Simulation summary

compound; space group; method; volume [Å³/atom]; measured
CrTa4; R-3m; HSE03; 16.8; -
Sn2Pd; Fm-3m; PBEsol; 22.3; Sn2Pd (I41/acd): volume 21.37 Å³/atom (diffraction)